Calculated properties

| Compound | Symmetry | Case | Method | Calculated band gap [eV] | expt. |
|---|---|---|---|---|---|
| HgCd3S2Se2 | P3m1 | (0001) plane strained biaxially by +2% | HSE06 | 0.87 | - |
| BaAg2ZrTe4 (barium silver zirconium telluride) | Cmm2 | - | B3LYP | 2.39 | - |
| alpha-bismuth monoiodide | - | - | HSE06 | 1.18 | band gap 0.17 eV (roughly, a direct gap, at 80 K, by angle-resolved photoemission, on a single crystal) |
| disodium oxide | Fm-3m | - | GW (G0W0@PBE) | 3.48 | - |
| KLaZr2O6 (potassium lanthanum zirconium oxide) | I-42m | - | PBE | 3.67 | - |
| SnHfSiO6 | P2 | -3% uniaxial strain along [010] | HSE06@PBE | 5.40 | - |
| CdZnO2 (cadmium zinc oxide) | P3m1 | (0001) plane strained biaxially by +1.5% | PBEsol+D3 | 0.00 | - |
| α-tin monoselenide | Pnma | - | rVV10 | 0.60 | band gap 0.88 eV (B29) |